| crystal | symmetry | system | method | remark | result | experimental value |
|---|---|---|---|---|---|---|
| PbMgSeTe | #160 | - | AM05 | - | direction-averaged hole mass mh (harmonic mean) 0.279 mₑ | - |
| PbCO₄ | #109 | - | PBE+D3(BJ) | doubtful: the gap is so narrow that the bands may be crossed or inverted | calculated band gap 0.1 eV | - |
| Sc₃AlO₆ | #146 | - | MACE-MPA-0 (machine-learned potential) | - | isotropic shear modulus μ (Hill approximation) 89.80 GPa; VRH Young's modulus 230.6 GPa; elastic stiffness c11 320.7 GPa; elastic stiffness c12 142.5 GPa; elastic stiffness c13 104.3 GPa; elastic stiffness c33 270.0 GPa | - |
| Ta₃NbC₄ | #47 | uniaxially strained by +0.75% along [001] | PBE | - | E_strain 0.798 meV per atom; uniaxial stress σ (positive in tension) 3.594 GPa | - |
| palladium ditelluride | #164 | - | PBE | without LO-TO splitting | highest-frequency Γ mode without LO–TO splitting 175 cm-1 | - |
| tin selenide | - | nanosheet, in-plane εxx = εyy = -1% | PBE | - | direction-averaged hole mass mh (harmonic mean) 0.118 mₑ; E_strain 1.545 meV per atom; avg. in-plane σ2D (tension > 0) -0.525 N/m | - |
| delta′-niobium nitride | - | NiAs-type starting geometry | r2SCAN | doubtful: it includes the strain energy of another functional's geometry | total energy with respect to the NaCl-type structure -52.76 meV per atom | - |
| gallium selenide | - | nanosheet | vdW-DF-cx | - | CBM effective mass 0.16 mₑ | - |
| lanthanum niobate | #115 | - | B3LYP | - | calculated Eg (direct) 3.628 eV | LaNbO4 (C2/c): optical gap = 4.35 eV (from a fit that allows for excitons, at an unstated temperature, by diffuse reflectance, on a powder) |
| halite (sodium chloride) | - | - | r2SCAN | - | calculated band gap 6.1 eV | band gap = 8.97 eV |
| Sb₂SiO₅ | #36 | - | PBEsol | doubtful: it includes the strain energy of another functional's geometry | ΔEf -1.9 eV atom⁻¹ | - |
| B2 AlRu | - | - | MS2 | - | calculated band gap 0.0 eV | band gap = 0 eV (metallic, no gap) |
| Mg₂Zn₃O₅ | #44 | (001) plane strained biaxially by -2.25%, remaining dimensions unchanged | LDA | doubtful | direction-averaged hole mass mh (harmonic mean) 0.821 mₑ | - |
| Eu₃GaO | #221 | uniaxially strained by -1.5% along [111] | PBE | - | magnetic moment per atom 4.2 μ_B/atom | - |
| MgHgSe₂ | #160 | +1.6% equibiaxial strain in (0001) | MACE-MPA-0 (machine-learned potential) | - | frequency of the lowest Γ-point optical mode (negative values denote imaginary frequencies) 38.10 cm-1 | - |
| Ba2SrTi3O9 | Cmmm | +2.4% uniaxial strain along [100] | r2SCAN | - | largest Ba–ligand distance in the first coordination shell 2.877 angstrom; average transverse strain -0.513 % | - |